Simulation summary

When AgCu2In5 in Cm (biaxially strained by -1.6% in the (001) plane) is calculated with HSE12, the volume is 20.6 Å³/atom. When TiZnAl in P63/mmc is calculated with HSE12s, the volume is 15.4 Å³/atom. When Ti3Co2NiSi3 in Cm (biaxially strained by -0.75% in the (001) plane) is calculated with GGA-PBEsol, the volume is 14.1 Å³/atom. When K3AsP2 in C2/c (+0.8% strain applied along the [100] axis) is calculated with PET-MAD-S 1.6 (machine-learned potential), the volume is 33.2 Å³/atom. When Ba4NiBiO8 in Cmmm is calculated with SevenNet-0 (machine-learned potential), the volume is 17.2 Å³/atom. When triiron aluminide (Fe3Al) in Fm-3m (-0.75% strain applied along the [110] axis) is calculated with r²SCAN (remark: doubtful: the cells may differ in a second way, such as a distortion that only some of them made, so their differences needn't come from the stated change), the volume is 12.2 Å³/atom. We ran MS1 on Y2MgAl in P4/mmm and found that its volume is 25.3 Å³/atom. When rock-salt cadmium telluride in Fm-3m is calculated with AM05, the volume is 27.3 Å³/atom. In the lab, CdTe (F-43m) shows a volume of 34.01 Å³/atom (diffraction). We ran r²SCAN on Ti3Ni2In3 in P-62m and found that its volume is 16.8 Å³/atom. We ran HSE on SrCa2PbTe4 in P2/m and found that its volume is 34.4 Å³/atom. We ran r²SCAN on Ti2Bi in I4/mmm (2 GPa) and found that its volume is 20.0 Å³/atom. We ran rev-vdW-DF2 on PdGeS4 in P2/m and found that its volume is 18.8 Å³/atom. We ran GGA-PBEsol on Nb2Co3Zn2 in R-3m (FM state) and found that its volume is 13.7 Å³/atom. When Ni6CuAgAl4 in I4/mmm is calculated with r²SCAN, the volume is 11.9 Å³/atom. When Ti4TaCrGe4 in P3m1 is calculated with GGA-PBEsol, the volume is 17.6 Å³/atom. When TiAgZn2 in Fm-3m is calculated with HSE12, the volume is 15.4 Å³/atom.